Computed values

We ran r²SCAN on AlNb3N4 (space group Pm-3m) and found that its bulk modulus is 296 GPa.
When ordered In0.75Al0.25As (space group P-43m) is calculated with r²SCAN, the lattice thermal conductivity in its best direction at 300 K by the Boltzmann equation in r2SCAN is 17.45 W/(m K).
When Sc2HfSe4 (space group Cmmm) is calculated with G₀W₀@r²SCAN, the lifetime of electrons at 2 eV by G0W0 is 1.9 fs, the inelastic mean free path of electrons at 2 eV by G0W0 is 0.4 nm, the inelastic mean free path of electrons at 5 eV by G0W0 is 0.7 nm, the lifetime of holes at 2 eV by G0W0 is 24.1 fs and the inelastic mean free path of holes at 2 eV by G0W0 is 7.4 nm.
When YZrN2 (space group R-3m) is calculated with r²SCAN, the density is 6.57 g/cm³, the energy above competing phases is -7 meV/atom, the cohesive energy is 6.82 eV/atom and the states at Fermi level is 0.23 per eV per atom.
We ran r²SCAN on a (211)-oriented surface of Zr2Co2In (space group P4/mbm) and found that its surface energy is 1.88 J/m2.
We ran perturbation theory (r²SCAN) on Na3CuTe2 (space group Pnma) (temperature: 600, bands: hse06, carriers: electrons, doping: 19) and found that its electronic permittivity, as AMSET was given it is 5.6.
In the lab, Ta5N6 (P63/mcm) shows a bulk modulus of 287 GPa (powder, synchrotron XRD in a diamond anvil cell to 41 GPa). We ran GGA-PBEsol on Ta5N6 (space group P6_3/mcm) and found that its bulk modulus is 313 GPa.
Measurements on As2Se3 (phase not stated) find a thermal conductivity of 1.4 W/(m K) (298 K). When monoclinic As2Se3 (space group P2_1/c) (temperature: 300) is calculated with Boltzmann equation in the hybrid HSE06+D3 (remark: relaxed again to a volume 9% smaller than its try's), the mean lattice thermal conductivity at 300 K by the Boltzmann equation in HSE06 is 2.21 W/(m K), the lattice thermal conductivity in its worst direction at 300 K by the Boltzmann equation in HSE06 is 0.95 W/(m K), the ratio of the best direction's lattice thermal conductivity to the worst's at 300 K by the Boltzmann equation in HSE06 is 3.71, the mean width of the phonons, as a share of their frequency, at 300 K by the Boltzmann equation in HSE06 is 0.99 % and the share of the lattice thermal conductivity that is tunnelling between modes at 300 K by the Boltzmann equation in HSE06 is 4.04 %.
When CaBe2Te3 (space group Cc) is calculated with HSE, the formation energy is -0.78 eV/atom.
We ran G₀W₀@r²SCAN, with spin-orbit coupling where it matters, averaged at 300 K, over all directions on MgGa2Se2S2 (space group R-3m) (start: r²SCAN, carriers: electrons) and found that its mean electron mass by G0W0 is 0.18 mₑ.
We ran r²SCAN on Y2Al2Ge3 (space group C2/m) and found that its formation energy is -0.63 eV/atom.
We ran r²SCAN on Pr3GaSe2 (space group Immm) and found that its density is 6.40 g/cm³, its energy above competing phases is 13 meV/atom and its states at Fermi level is 0.25 per eV per atom.
When Fe4Ge (space group I4/m) is calculated with r²SCAN, the volume is 12.2 Å³/atom.
We ran phonons alone in r²SCAN, at 300 K on MnP-type RhAs and found that its mean free path of electrons at 300 K in r2SCAN, with any correction for spin-orbit coupling is 4.4 nm and its phonon-limited resistivity at 300 K in r2SCAN, with any correction for spin-orbit coupling is 54.42 μΩ cm.
When the (101) surface of AgCuHgSiS4 (space group I-4) is calculated with r²SCAN+rVV10, the surface energy is 0.53 J/m2.
Measurements on GeO2 (P42/mnm) find a thermal conductivity of 52.9 W/(m K) (film, 1100 nm, along c, 300 K, time-domain thermoreflectance). We ran r²SCAN+U on GeO2 (space group P-31m) and found that its lattice thermal conductivity along a at 300 K by the Boltzmann equation in r2SCAN+U is 20.79 W/(m K), its lattice thermal conductivity along b at 300 K by the Boltzmann equation in r2SCAN+U is 20.79 W/(m K), its lattice thermal conductivity along c at 300 K by the Boltzmann equation in r2SCAN+U is 24.38 W/(m K), its lattice thermal conductivity in its best direction at 300 K by the Boltzmann equation in r2SCAN+U is 24.38 W/(m K), its free path beyond which half of the heat is carried at 300 K by the Boltzmann equation in r2SCAN+U is 59.5 nm and its mean lattice thermal conductivity with one isotope of each element at 300 K by the Boltzmann equation in r2SCAN+U is 22.75 W/(m K).